| formula | space group | case | method | remark | result | measured |
|---|---|---|---|---|---|---|
| trigonal In₃Ga₅Se₈ | P3m1 | Pb atom occupying a Ga lattice site (site 4 of 5), 1 in 15 | r2SCAN+D3(BJ) | - | unit-cell edge length a 3.882 Å; unit cell dimension c 32.84 Å; average bond length at the dopant site (4 nearest neighbors) 2.801 Å; change in average atomic volume 1.714 % | - |
| trigonal RuI₃ (ruthenium triiodide) | P-31m | - | r2SCAN+D3(BJ) | - | unit-cell edge length a 6.823 Å; unit cell dimension c 6.512 Å; density ρ 6.095 g/cm³; mean nearest-neighbour distance 2.680 Å; mean interlayer d-spacing 6.512 Å | RuI3 (hexagonal, P63/mcm): density 6 g/cm³ (298 K) |
| trigonal SrCd₂As₂ | P-3m1 | In atom occupying a Cd lattice site, 1 in 12 | DFT (r2SCAN) | - | unit-cell edge length a 4.523 Å; unit cell dimension c 7.401 Å; average bond length at the dopant site (4 nearest neighbors) 2.757 Å; change in average atomic volume 1.085 % | - |
| triclinic Na₂BSO₄F₃ | P-1 | N atom occupying an O lattice site (site 2 of 4), 4.17% N | hybrid DFT (HSE06) | - | unit-cell edge length a 6.684 Å; cell parameter along the b axis 6.664 Å; unit cell dimension c 6.704 Å; mean shortest interatomic distance from the doping site 1.538 Å; change in average atomic volume 0.325 % | - |
| full-Heusler MnRu₂Sn | - | - | DFT (r2SCAN) | not the ground state | unit-cell edge length a 6.203 Å; density ρ 10.46 g/cm³; mean nearest-neighbour distance 2.686 Å; shortest interatomic distance 2.686 Å | a = 6.217 Å (powder) |
| orthorhombic MgZnHfO₄ | Imma | P atom occupying an O lattice site (next to 2 Hf, 1 Mg and 1 Zn), 1 in 16 | DFT (r2SCAN) | - | unit-cell edge length a 6.110 Å; cell parameter along the b axis 6.347 Å; unit cell dimension c 8.812 Å; average bond length at the dopant site (4 nearest neighbors) 2.453 Å; change in average atomic volume 5.020 % | - |
| hexagonal Ti₆CSb₂ | P-62m | - | DFT (r2SCAN) | - | unit-cell edge length a 6.983 Å; unit cell dimension c 3.441 Å | - |
| orthorhombic CaB₄O₇ (calcium tetraborate) | Pmn2₁ | - | hybrid DFT (HSE06) | - | unit-cell edge length a 10.60 Å; cell parameter along the b axis 4.367 Å; unit cell dimension c 4.188 Å | - |
| monoclinic Cd₃O₂S | Cc | As atom occupying a S lattice site, 1 in 6 | hybrid DFT (HSE06) | - | unit-cell edge length a 6.534 Å; cell parameter along the b axis 11.45 Å; unit cell dimension c 6.407 Å; average bond length at the dopant site (4 nearest neighbors) 2.617 Å; change in average atomic volume 0.594 % | - |
| rhombohedral Ca₂PtNi₃ | R-3m | Ba atom occupying a Ca lattice site, 1 in 8 | DFT (r2SCAN) | - | unit-cell edge length a 5.123 Å; unit cell dimension c 12.88 Å; average bond length at the dopant site (16 nearest neighbors) 3.125 Å; change in average atomic volume 2.246 % | - |
| tetragonal La₄In₂O | I4/mmm | - | DFT (r2SCAN) | - | unit-cell edge length a 4.928 Å; unit cell dimension c 17.46 Å | - |
| monoclinic Cu₂BrCl₃ | Pm | - | r2SCAN+D3(BJ) | - | unit-cell edge length a 6.909 Å; cell parameter along the b axis 3.351 Å; unit cell dimension c 6.606 Å; density ρ 3.904 g/cm³; mean nearest-neighbour distance 2.305 Å; average distance between Cu and its 4 nearest neighbours 2.316 Å | - |